First-principles data

Ga4Eu in I4/mmm by r2SCAN meta-GGA => calculated density 7.09 g/cm³, energy relative to the most stable decomposition products -41 meV/atom, cohesive energy per atom 3.21 eV/atom, N(EF) 0.27 per eV per atom
CaMnN in P42/mmc by r2SCAN meta-GGA => total magnetic moment per atom 0.00 Bohr magnetons per atom
IrRhYSi2 in P4/nmm by r2SCAN meta-GGA => calculated band gap Eg 0.00 eV
L21 AlZrPd2 by r2SCAN meta-GGA => bulk modulus B0 160 GPa
MnK4O3I2 in C2/m by r2SCAN meta-GGA => calculated band gap Eg 2.73 eV
Sr2BC3N3 in R3m by r2SCAN meta-GGA => total magnetic moment per atom 0.00 Bohr magnetons per atom
Tm2CuSb4 in P-4m2 by r2SCAN meta-GGA => atomic volume 24.5 Å³/atom
Zn2CoMnO4 in Pm by r²SCAN+U+rVV10 => atomic volume 12.1 Å³/atom
SmSbTe in P4/nmm by r2SCAN meta-GGA (remark: 4f levels left out) => calculated band gap Eg 0.00 eV
Cs2Rh3Nb3Te12 in P1 by r²SCAN+rVV10 => calculated density 5.69 g/cm³, energy relative to the most stable decomposition products 27 meV/atom, cohesive energy per atom 4.11 eV/atom
LiNaCs2Br4 in P4/mmm by r²SCAN+rVV10 => calculated band gap Eg 3.64 eV
double perovskite IrFeLa2O6 by r2SCAN meta-GGA => shear modulus μ 59 GPa, Young's modulus E 159 GPa
B2 AuEr by r2SCAN meta-GGA => calculated density 13.66 g/cm³, energy relative to the most stable decomposition products 31 meV/atom, N(EF) 0.45 per eV per atom
La3NS3 in Pnma by r2SCAN meta-GGA => E_form -2.34 eV/atom
WSnBa2O6 in R3 by r²SCANh => E_form -2.49 eV/atom
ScTaB4 in Pmmm by r2SCAN meta-GGA => E_form -0.94 eV/atom
Nb3Sb2Te5 in I-43m by HSE06 hybrid DFT => calculated smallest direct gap 1.50 eV, calculated Eg (with SOC) 1.17 eV
HoIn3 in Pm-3m by DFT (PBE) => E_form -0.40 eV/atom
KC2N3 in R3 by r2SCAN meta-GGA => calculated band gap Eg 2.82 eV
CaP2O4F4 in C2/c by r²SCAN+rVV10 => E_form -2.91 eV/atom
HgCuCs4O4 in C2/c by a learned potential, which relaxed it where DFT didn't => MLFF-relaxed volume 26.81 Å³/atom, MLFF formation energy at the MLFF-optimized geometry -1.115 eV/atom, E_hull (ML potential only, no DFT relaxation) 87 meV/atom
K2PdBr4 in P4/mmm by HSE06 hybrid DFT => calculated smallest direct gap 2.50 eV [lab value: optical gap = 1.82 eV (single crystal, 8 K, optical absorption)]
InPdSr in Pnma by r²SCAN+rVV10 => total magnetic moment per atom 0.00 Bohr magnetons per atom
Gd2BeO4 in Pnma by r2SCAN meta-GGA => maximum local magnetic moment 6.85 μ_B, magnetisation μ0M 0.00 T, lowest energy among non-FM spin configurations, referenced to FM -4 meV per magnetic atom